With EAM (force field), we obtain for MoCu2Al (F-43m) a volume of 14.2 Å³/atom.
With rev-vdW-DF2, we obtain for AlTlNP (P3m1) a volume of 17.7 Å³/atom.
Calculations on CsRbO (F-43m) (-1% biaxial strain in the (001) plane) with DFT-PBEsol yield a volume of 26.8 Å³/atom.
Calculations on LuTiSi2O7 (C2/c) with DFT-r2SCAN yield a volume of 11.8 Å³/atom.
With PET-OMAD-S (machine-learned potential), we obtain for HgZn3Se2Te2 (P3m1) a volume of 26.7 Å³/atom.
Measurements on FeSe2 (Pnnm) find a volume of 16.48 Å³/atom (50 K, diffraction). Calculations on orthorhombic FeSe2 with DFT-PBEsol yield a volume of 15.9 Å³/atom.
Calculations on Ir2NiAg2Cu7 (Pmm2) with MACE-MPA-0 (machine-learned potential) yield a volume of 13.4 Å³/atom.
Experiment gives unstrained AgCl (Fm-3m) a volume of 21.33 Å³/atom (diffraction). Calculations on rock-salt AgCl (Fm-3m) (-0.75% uniaxial strain along [110]) with GFN1-xTB (tight binding) yield a volume of 21.7 Å³/atom.
Calculations on LaHfNO2 (I212121) with DFT-PBEsol yield a volume of 13.7 Å³/atom.
With DFT-PBEsol, we obtain for GePb2C2 (R3m) a volume of 18.3 Å³/atom.
Calculations on Ga2NP (P3m1) with DFT-PBEsol yield a volume of 15.5 Å³/atom.
In the lab, Sn (I41/amd) shows a volume of 27.05 Å³/atom (diffraction). Calculations on Sn (Pm-3m) with DFT-r2SCAN yield a volume of 28.6 Å³/atom.
With PBE+U, we obtain for weberite-type Na2CoGaF7 a volume of 13.1 Å³/atom.
Calculations on Na4MnN2S (P4/mmm) with DFT-r2SCAN yield a volume of 15.1 Å³/atom.
With MACE-MPA-0+D3(BJ) (machine-learned potential), we obtain for In8PAs7 (I-42m) (at 1 GPa) a volume of 27.9 Å³/atom.
Calculations on SnSi7C4Ge4 (P3m1) with DFT-PBEsol yield a volume of 15.3 Å³/atom.
Calculations on Mn2PtPd (Pmmm) (+1.2% uniaxial strain parallel to [100]) with PET-OMat-S (machine-learned potential) (remark: doubtful: it relaxed to a cell whose proportions differ from the given one's by over 8%) yield a volume of 15.2 Å³/atom.
Calculations on Sn2GeSi3N8 (Pm) (-3% biaxial strain parallel to (010)) with PET-OMat-S (machine-learned potential) yield a volume of 12.2 Å³/atom.
With DFT-PBEsol, we obtain for Pd2GeSi (Pmn21) (+0.75% biaxial strain parallel to (001)) a volume of 15.3 Å³/atom.
In the lab, SiO2 (P41212) shows a volume of 14.11 Å³/atom (10 K, diffraction). Calculations on low cristobalite (SiO2) with PET-MAD-S 1.6+D3(BJ) (machine-learned potential) yield a volume of 13.7 Å³/atom.
With PBE+D3(BJ), we obtain for InAlN2 (P3m1) a volume of 13.1 Å³/atom.
Measurements on LuAu (Pm-3m) find a volume of 21.35 Å³/atom (diffraction). With MACE-MPA-0 (machine-learned potential), we obtain for B2 LuAu (Pm-3m) a volume of 22.0 Å³/atom.
With SevenNet-l3i5 (machine-learned potential), we obtain for SiGe (R-3m) a volume of 21.9 Å³/atom.
Measurements on unstrained TiCl4 (P21/c) find a volume of 29.62 Å³/atom (150 K, diffraction). Calculations on TiCl4 (P2/c) (-1.6% biaxial strain in the (001) plane) with PET-MAD-S 1.6+D3(BJ) (machine-learned potential) yield a volume of 24.2 Å³/atom.
With DFT-PBE, we obtain for MgCdGe2O6 (R3) a volume of 10.9 Å³/atom.
Calculations on Eu5Au2In4 (Pbam) with PBE+U yield a volume of 30.0 Å³/atom.
Calculations on SnGe3O8 (C2/m) (-0.5% uniaxial strain along [001]) with PET-OMat-S+D3(BJ) (machine-learned potential) yield a volume of 10.2 Å³/atom.
Calculations on Fe9CoPd2 (P4/mmm) (+1.5% biaxial strain parallel to (001)) with PET-OMat-S (machine-learned potential) yield a volume of 12.6 Å³/atom.
Calculations on stannite-type Ag2ZnSnS4 (+1.5% biaxial strain parallel to (110)) with DFT-PBEsol yield a volume of 22.6 Å³/atom.
With DFT-PBE, we obtain for CuGaAsCl (I212121) (-0.8% biaxial strain parallel to (100)) a volume of 23.0 Å³/atom.
Calculations on RbSn2PCl6 (P4/mmm) (+1.2% biaxial strain parallel to (100)) with DFT-PBEsol yield a volume of 30.8 Å³/atom.
Calculations on FePt2Ni4 (R-3m) (-2.4% biaxial strain in the (0001) plane) with DFT-PBE yield a volume of 12.4 Å³/atom.